Computed values

Formula & Space group & Case & expt. & Method & Atomic volume [Å3/atom] \\
\hline
Cd3SeTe2 & P3m1, no. 156 & uniaxially strained by -1.2% along [0001] & - & LDA & 31.0 \\
rhombohedral lanthanum aluminum oxide & - & - & volume = 11.05 Å³/atom (diffraction) & AM05 & 10.9 \\
K4S4Sn & P-43m, no. 215 & under biaxial strain of +1.5% in the (001) plane & - & PET-MAD-S 1.6 (machine-learned potential) & 31.1 \\
GaAlN2 & P3m1 & - & - & LDA & 10.9 \\
AgCrO4Sc & Imma, no. 74 & - & - & PBE+U & 12.4 \\
magnesium germanium nitride & P3m1, no. 156 & under biaxial strain of -1.5% in the (0001) plane & - & MACE-MPA-0+D3(BJ) (machine-learned potential) & 11.9 \\
Hf3O8Ti & Cmmm, no. 65 & - & - & PET-OMat-S (machine-learned potential) & 10.5 \\
NbTa3 & Cmmm, no. 65 & - & - & SevenNet-l3i5 (machine-learned potential) & 18.4 \\
Al2LaO6Sc & P-3m1, no. 164 & - & - & r2SCAN & 11.8 \\
KLaTi2O6 & Amm2 & +0.5% biaxial strain in the (001) plane & - & PET-OMAD-S (machine-learned potential) & 12.1 \\
LuO7Si2Y & C2, no. 5 & uniaxially strained by +0.75% along [010] & - & PBEsol & 12.7 \\
cubic BZO & Pm-3m, no. 221 & - & volume = 14.73 Å³/atom (diffraction) & SevenNet-0 (machine-learned potential) & 15.4 \\
LaLuMgS4 & I4mm, no. 107 & - & - & PBEsol & 21.5 \\
Ga3Te2S & P-3m1 & P3m1 order with 17% unlike pairs & - & r2SCAN & 22.8 \\
zinc(II) selenide & - & - & volume = 22.55 Å³/atom (diffraction) & PBE+D3(BJ) & 22.7 \\
BiLi2NbO6 & R3, no. 146 & - & - & MACE-MPA-0 (machine-learned potential) & 12.4 \\
cuprous chloride & I4_1/amd, no. 141 & uniaxially strained by +0.8% along [100] & unstrained CuCl (P63mc): volume = 21.25 Å³/atom (diffraction) & PET-MAD-S 1.6 (machine-learned potential) & 20.9 \\
As3In4Sb & P3m1, no. 156 & - & - & SevenNet-l3i5 (machine-learned potential) & 31.3 \\
Cd2SSe & P3m1, no. 156 & - & - & PBEsol & 26.5 \\
B3P4Sc & Amm2, no. 38 & - & - & rVV10 & 17.6 \\
Cu4InGa3O8 & P-3m1 & - & - & PBEsol & 11.6 \\
aluminium tantalate & Cmc2_1, no. 36 & - & AlTaO4 (C2/m): volume = 11.73 Å³/atom (diffraction) & r2SCAN & 11.9 \\
Ag2BaPb & R-3m, no. 166 & - & - & PBE & 31.2 \\
NbO5Ta & P2_1/m, no. 11 & pressurized to 16 GPa & - & PET-OMAD-S (machine-learned potential) & 12.9 \\
δ-WN & P-6m2 & +2% biaxial strain in the (0001) plane & unstrained WN (P-6m2): volume = 10.23 Å³/atom (diffraction) & PET-MAD-S 1.6 (machine-learned potential) & 10.4 \\
HfO6Sr2Ti & I4/m, no. 87 & under biaxial strain of -0.5% in the (001) plane & - & vdW-DF2 & 13.5 \\
AsCd2O7V & C2/m, no. 12 & C2/m-ordered, unlike-pair fraction 100% & - & LDA & 13.4 \\
TaMo3C4 & Pm-3m & - & - & r2SCAN & 10.6 \\
B5NP2As2 & R3m & - & - & GFN1-xTB (tight binding) & 11.3 \\
tin(IV) sulfide & Fd-3m, no. 227 & - & - & PBE+D3(BJ) & 23.1 \\
strontium digallide & P6/mmm, no. 191 & uniaxially strained by -1.5% along [1-100] & - & r2SCAN & 25.4 \\
BaPb2S7Zr & Imma, no. 74 & - & - & PBEsol & 25.3 \\